Task: estimate the LDA result for a neutral Sc vacancy in Sc4Co7Ge6 (Im-3m) (34-atom cell, from the pure elements).
Answer: formation energy 4.27 eV

Q: What does SevenNet-l3i5+D3(BJ) (machine-learned potential) give for Sb2STe2 (R3m)?
A: The shear modulus (Hill average) is 16.92 GPa, the Young's modulus (Hill average) is 45.60 GPa, the elastic constant C11 is 78.59 GPa, the elastic constant C12 is 42.01 GPa, the elastic constant C13 is 41.01 GPa and the elastic constant C33 is 53.62 GPa.

Task: estimate the PET-OMAD-S (machine-learned potential) result for the (11-20) surface of Pb3Ge2Si (P3m1) (4.5 Å film).
Answer: surface energy 0.54 J/m2

Experimentally, LuB2C2 (P4/mbm) has a volume of 9.76 Å³/atom (diffraction).
Q: What does PET-MAD-S 1.6 (machine-learned potential) give for LuB2C2 (P4/mbm)?
A: The volume is 9.8 Å³/atom.

Q: What does PBEsol give for the (0001) surface plane of intermetallic BaPb3 (R-3m) (d_slab = 14.3 Å)?
A: The mean distance to the nearest neighbour is 3.365 Å, the distance between the film's outermost nuclei is 11.17 Å and the shortest distance between two atoms is 3.207 Å.

Q: What does rVV10 give for Ge4STe3 (Pm)?
A: The density is 5.231 g/cm³, the mean distance to the nearest neighbour is 2.740 Å, the lattice constant a is 4.417 Å, the lattice constant b is 4.179 Å, the lattice constant c is 12.18 Å and the β of the conventional cell is 94.85 °.

Task: estimate the r2SCAN+D3(BJ) result for the (110) surface plane of NaCl-type LiI (d_slab = 17.0 Å) (remark: doubtful: it includes the strain energy of another functional's geometry).
Answer: surface energy 0.32 J/m2

Q: What does PBEsol give for a neutral missing Ni atom in intermetallic Sc2Ni2In (P4/mbm) (30-atom simulation cell)?
A: The mean outward shift of the defect site's first shell of neighbours is -0.004 Å and the largest shift of a host atom is 0.087 Å.

Q: What does MACE-MPA-0 (machine-learned potential) give for the cadmium zinc oxide CdZnO2 (P4/mmm)?
A: The formation energy is -1.20 eV/atom.

Q: What does LDA give for the (001) surface plane of Na3SbS4 (I-43m) (d_slab = 10.7 Å)?
A: The electron affinity is 4.35 eV.

Q: What does MACE-MPA-0 (machine-learned potential) give for a neutral missing Mo atom in MoSi4C5 (P3m1) (supercell size: 40 atoms, reference: pure elements)?
A: The formation energy is 3.17 eV.

Q: What does CHGNet 0.3.0 (machine-learned potential) give for the (100) surface plane of barium cobalt iron arsenide BaCoFeAs2 (I-4m2) (d_slab = 7.7 Å)?
A: The surface energy is 0.47 J/m2.